Calculated properties

HSE06 gives Ca3 In1 O1 (Pm-3m) a volume per atom of 23.2 A^3/atom. r²SCAN+D3(BJ) predicts that NbPt2S3Se3 (P3m1) has a volume per atom of 20.4 A^3/atom. r2SCAN predicts that hexagonal-diamond Ge has a volume per atom of 22.8 A^3/atom. In experiments on Ge (Fd-3m), the volume is 22.63 Å³/atom (diffraction). SG4 predicts that F6 Rb1 Ta1 (Fm-3m) has a volume per atom of 26.6 A^3/atom. r²SCAN-L gives In1 Mg1 Pt2 (I4/mmm) (-3% biaxial strain in the (001) plane) a volume per atom of 16.3 A^3/atom. PET-MAD-S 1.6 (machine-learned potential) gives Mg1 O1 (Pm-3m) a volume per atom of 9.0 A^3/atom. In the lab, Mg1 O1 (Fm-3m) shows a volume of 9.31 Å³/atom (296 K, diffraction). PET-OMat-S+D3(BJ) (machine-learned potential) predicts that Br5 Ga1 H2 (P1) has a volume per atom of 27.5 A^3/atom. r²SCAN+SOC gives Au1 Ca1 Si1 Zn2 (I4mm) (-2.4% uniaxial strain along [100]) a volume per atom of 18.4 A^3/atom. LDA predicts that Co1 Ge1 Sn1 (F-43m) has a volume per atom of 16.4 A^3/atom. SOGGA gives Nb3 Ru1 (Fm-3m) a volume per atom of 16.1 A^3/atom. PET-MAD-S 1.6 (machine-learned potential) predicts that Al1 Hg1 In1 Te4 (I-4) has a volume per atom of 34.9 A^3/atom. PBEsol gives K2AuBr2Cl2 (Cmmm) a volume per atom of 30.8 A^3/atom. LDA predicts that Ni3PdIn4 (Im-3m) has a volume per atom of 15.1 A^3/atom. PBEsol predicts that Al1 As1 B1 Sb1 (Pmm2) (+1.5% uniaxial strain along [001]) has a volume per atom of 20.6 A^3/atom. PBEsol predicts that Cd1 Mg2 S3 Se1 Zn1 (Cm) has a volume per atom of 23.0 A^3/atom. r2SCAN gives Mg3NSb (Pm-3m) (+1.6% biaxial strain in the (001) plane) a volume per atom of 16.7 A^3/atom. PBEsol gives Mo1 N6 W2 (C222) a volume per atom of 20.7 A^3/atom. PBEsol gives Ni4 Sc1 Sr2 Y1 Zn2 (C222) a volume per atom of 19.2 A^3/atom. B3LYP gives Ag2 Cd1 S1 Si1 Te3 (Cm) a volume per atom of 30.9 A^3/atom. optB88-vdW predicts that Cd1 Hg4 S2 Se1 Te2 (Cm) has a volume per atom of 31.1 A^3/atom. optPBE-vdW predicts that Ga2 Te3 (I41md) (-0.75% biaxial strain in the (001) plane) has a volume per atom of 36.2 A^3/atom. PBEsol+D3(BJ) gives C1 O2 (R-3m) a volume per atom of 13.0 A^3/atom. In experiments on C1 O2 (Pa-3), the volume is 14.82 Å³/atom (150 K, diffraction). PET-OMat-S (machine-learned potential) predicts that Ca2 Mg3 Pd2 (C2/m) has a volume per atom of 23.2 A^3/atom. r2SCAN gives alpha-CuInSe2 (+1.6% uniaxial strain along [110]) a volume per atom of 24.7 A^3/atom. Experiment gives unstrained CuInSe2 (I-42d) a volume of 24.26 Å³/atom (diffraction). HSE06 predicts that Sn5Ge4Si (Imm2) has a volume per atom of 28.3 A^3/atom. PET-OMat-S (machine-learned potential) predicts that Ba2 Rh2 Zn1 (R-3m) (-0.8% biaxial strain in the (0001) plane) has a volume per atom of 34.0 A^3/atom. PBEsol predicts that Au2 In1 Sb1 (Pm) (-0.75% uniaxial strain along [010]) has a volume per atom of 21.4 A^3/atom. PET-OMAD-S (machine-learned potential) predicts that Pd7 V1 (I4/mmm) (-1% uniaxial strain along [110]) has a volume per atom of 14.2 A^3/atom. PBEsol predicts that Cu1 Ga3 P2 Se2 (P-4m2) has a volume per atom of 20.8 A^3/atom. PBEsol predicts that B2 Fe1 Ir1 Sr1 (I-4m2) has a volume per atom of 15.0 A^3/atom. PBEsol+D3(BJ) gives RbCdP (P-6m2) a volume per atom of 27.8 A^3/atom. HSE06 gives ordered Si0.5Sn0.5 (Pmma) (+3.6% biaxial strain in the (001) plane) a volume per atom of 27.9 A^3/atom.